{"formula": "Na3C2As", "sg": "P-3m1", "xc": "r2SCAN meta-GGA", "atomic volume [Å³ per atom]": 19.3}
{"formula": "olivine cadmium orthogermanate", "xc": "HSE06 hybrid DFT", "atomic volume [Å³ per atom]": 13.8, "experiment": "volume = 13.54 Å³/atom (diffraction)"}
{"formula": "n = 2 Ruddlesden–Popper Ti2Sr3O7", "xc": "r2SCAN meta-GGA", "atomic volume [Å³ per atom]": 12.9, "experiment": "volume = 12.92 Å³/atom (diffraction)"}
{"formula": "TcSn3AlHg4Ag7Te8Se8", "sg": "P1", "xc": "r²SCAN+rVV10", "atomic volume [Å³ per atom]": 29.7}